PW91 predicts that the (010) surface of copper germanium selenide [Cc] (17.6 Å film) (remark: doubtful: it includes the strain energy of another functional's geometry) has a surface energy of 0.44 J/m².

PET-OMat-S (machine-learned potential) predicts that Cu6PtNi [P-6m2] has a formation energy of -0.04 eV per atom.

DFT (LDA) predicts that Nb3TiZr2 [P-6m2] (remark: doubtful: it includes the strain energy of another functional's geometry) has a formation energy of 0.22 eV per atom.

DFT-PBE predicts that yttrium hexaboride [Pm-3m] has a lattice constant a of 4.098 Å, a density of 3.710 g/cm³, a mean distance to the nearest neighbour of 1.827 Å and a shortest distance between two atoms of 1.630 Å. In the lab, it shows a = 4.102 Å (CaB6 type, polycrystal, prepared by borothermal method) and a density of 3.71 g/cm³ (nominal MB6, borothermal reduction, pycnometry).

DFT (r2SCAN) predicts that the (10-10) surface of TiWC2 [R-3m] (3.5 Å film) has a work function of 3.92 eV.

DFT-PBE predicts that the (110) surface of niobium carbide [F-43m] (5.1 Å film) has a work function of 3.88 eV. Experiment gives NbC (Fm-3m) a work function of 4.1 eV.

DFT-PBEsol gives Zn2SSe [P3m1] a formation energy of -0.73 eV per atom.

DFT-PBE predicts that a two-dimensional structure of GaAlSeS (remark: doubtful) has an ionization energy of 5.98 eV.

DFT-PBEsol gives Cd2BiSbGa2S8 [C2] a volume of 24.9 Å³ per atom.

LDA (VWN) gives TaMoS4 [Pmmn] (remark: doubtful) a density of states within about 0.4 eV of the Fermi level of 0.430 states/eV per atom.

DFT-PBEsol gives NiAsP [Pca2_1] a volume of 14.3 Å³ per atom.

vdW-DF-C09 gives a two-dimensional structure of rhombohedral germanium selenide (1 layer) (remark: doubtful) an ionization energy of 6.09 eV. In experiments on GeSe (orthorhombic (GeS-type, Pnma)), the ionisation energy is 5.47 eV (photoemission).